Simulation summary

We ran r2SCAN on K2SbNbO6 (Pm) (remark: doubtful) and found that its calculated band gap is 1.2 eV. We ran PBEsol on Nd2CuO4 (I4/mmm) ((001) plane strained biaxially by +0.75%) and found that its calculated band gap is 0.0 eV. We ran PBEsol on Ti6CN5 (P-3m1) and found that its calculated band gap is 0.0 eV. We ran HSE06@PBE on Hf2ZrO6 (P-3m1) (at 10 GPa) and found that its calculated band gap is 5.7 eV. When In2AlGaN4 (P3m1) (+1.6% [11-20] uniaxial strain) is calculated with PBE0@PBE, the calculated band gap is 2.3 eV. We ran PBE+D4 on a two-dimensional (2D) nanosheet of Bi2Te2S (isotropic in-plane strain of +4%) and found that its calculated band gap is 0.6 eV. When fluorite-type CoSi2 ((111) plane strained biaxially by -1%) is calculated with PBEsol, the calculated band gap is 0.0 eV. We ran PBE on CsKY2Cd2N4 (I-42m) ((001) plane strained biaxially by +1.6%) and found that its calculated band gap is 0.2 eV. We ran GW (G0W0@PBE) on rutile SnO2 (P42/mnm) (-1.2% biaxial strain in the (110) plane) and found that its calculated band gap is 2.7 eV. When unstrained SnO2 (rutile, P42/mnm) is measured, the band gap is 3.8 eV (powder, UV-vis-NIR diffuse reflectance). We ran HSE06@PBE on Zn2GaIn3O8 (R-3m) (+2.4% biaxial strain in the (0001) plane) and found that its calculated band gap is 2.8 eV. When zinc blende CdSe (F-43m) ((001) plane strained biaxially by +2%) is calculated with PBEsol0, the calculated band gap is 1.7 eV. In the lab, unstrained CdSe (zinc blende, F-43m) shows a band gap of 1.71 eV. When HgZnS2 (Cm) is calculated with HSE06@PBE, the calculated band gap is 1.5 eV. When a two-dimensional (2D) nanosheet of Hf2ZrTiN4Br4 (isotropic in-plane strain of +0.75%) is calculated with r2SCAN, the calculated band gap is 1.7 eV. We ran LDA on CoPbH3 (Cmcm) (-1.2% biaxial strain in the (010) plane) and found that its calculated band gap is 0.0 eV. We ran PBEsol on Cu6PAs (P4/mmm) and found that its calculated band gap is 0.0 eV. When La2YLuO6 (P3m1) is calculated with LDA, the calculated band gap is 3.3 eV. We ran GW (G0W0@PBE) on marcasite-type RuAs2 (Pnnm) and found that its calculated band gap is 0.8 eV. In experiments on RuAs2 (Pnnm), the optical gap is 0.8 eV (300 K, direct, approximate). When MnCo4Ni3 (P-4m2) is calculated with RPBE, the calculated band gap is 0.0 eV. When Mg3ZnTe4 (P-43m) (-2% biaxial strain in the (111) plane) is calculated with TPSS, the calculated band gap is 2.0 eV. When a sheet of Hf4Se3S3Te2 is calculated with HSEsol, the calculated band gap is 0.0 eV. When cubic SrTiO3 (Pm-3m) is calculated with B3LYP, the calculated band gap is 3.6 eV. Measurements on it find a band gap of 3.2 eV (powder, photoelectrochemical photocurrent spectrum). We ran HSE06 on InGaAlP3 (P3m1) and found that its calculated band gap is 2.0 eV. When AgLi2F3 (Immm) (under 4.5 GPa) is calculated with PBE, the calculated band gap is 1.6 eV. When tetragonal InTe (I4/mcm) (strained +2.25% in shear between [001] and [100]) is calculated with PBE, the calculated band gap is 0.0 eV. When unstrained InTe (I4/mcm) is measured, the band gap is 0.22 eV (polycrystal, optical absorption).